First-principles data

[PBE] HfVS4 (hafnium vanadium sulfide), freestanding sheet, uniaxial strain εyy = +1.6%, y in-plane and ⊥ shortest lattice vector: density of electronic states g(E) within roughly 0.2 eV on either side of the Fermi level = 0.482 states/eV per atom, near-EF spin polarization = 96.13 %, maximum spin magnetic moment on a single atom = 1.042 Bohr magnetons, total energy per atom referenced to zero strain = 1.743 meV atom⁻¹, uniaxial stress (tension positive) = 1.101 N/m
[PBEsol] Pd2GeSi in Pmn21, +2% biaxial strain in the (100) plane: cell volume per atom = 15.3 Å³/atom
[HSE06@PBE] α-Si3N4, ε_biax = +1.6% in the (11-20) plane: calculated VBM–CBM gap = 6.08 eV; vs measured: unstrained Si3N4 (P31c): optical gap = 5.6 eV (powder, diffuse reflectance edge)
[PBEsol] ordered Sc0.5In0.5N in R-3m (remark: without LO-TO splitting): ω_max(Γ) = 580 cm⁻¹
[PET-OMat-S (machine-learned potential)] ordered GeS0.5Se0.5 in R-3m, pressure: 0.5 GPa: lowest zone-center optical phonon frequency (negative if imaginary) = -113.9 cm⁻¹
[MACE-MPA-0 (machine-learned potential)] ordered Ga1.5Al0.5PBi in Amm2 (remark: doubtful: it relaxed to a cell whose proportions differ from the given one's by over 8%): lowest zone-center optical phonon frequency (negative if imaginary) = 40.44 cm⁻¹
[PBE] ordered Ga2Se1.5Te1.5 in C2/m: calculated VBM–CBM gap = 0.00 eV
[r²SCAN] YLaSi2O7 in C2: calculated VBM–CBM gap = 5.41 eV
[PBE] MgSnN2 (magnesium tin nitride) in R3m: elastic tensor component C44 = 44.85 GPa, Poisson's ratio (Voigt–Reuss–Hill average) = 0.294, polycrystalline longitudinal sound velocity = 6.160 km/s, aggregate shear-wave velocity VS = 3.327 km/s, elastic-constant Debye temperature TD = 453.7 K
[WC] intermetallic NiFe in P4/nmm, +2% biaxial (110) strain at constant perpendicular cell length: net magnetization = 1.59 μ_B/atom; vs measured: unstrained Fe0.5Ni0.5 (alloy, Fm-3m): saturation moment per atom = 1.56 μB (single crystal, 300 K, disordered, volume magnetization)
[LDA] VPtNi2Si4 in Pm: density of electronic states g(E) within roughly 0.2 eV on either side of the Fermi level = 0.605 states/eV per atom, maximum spin magnetic moment on a single atom = 0.000 Bohr magnetons
[PBE] ordered Sn0.0625Si0.4375Ge0.5 in Cm, ε_biax = +1.2% in the (100) plane (remark: doubtful: the gap is so narrow that the bands may be inverted): harmonic mean of the directional hole effective masses = 0.095 m_e
[PBE] InGaAlSb3 (indium gallium aluminum antimonide) in P3m1, under uniaxial strain of +1.5% in the [1-100] direction: total energy per atom referenced to zero strain = 1.344 meV atom⁻¹, longitudinal stress in uniaxial tension (+) or compression (−) = 0.937 GPa
[HSEsol] MgO (magnesium oxide), freestanding sheet: electron affinity = 1.71 eV
[PBE] Ga4NSb3 in Amm2, lattice parameters set to In4NSb3 values: density of electronic states g(E) within roughly 0.2 eV on either side of the Fermi level = 0.387 states/eV per atom
[PET-OMAD-S (machine-learned potential)] Ag2CuPb in P-6m2, at 4 GPa: cell volume per atom = 17.9 Å³/atom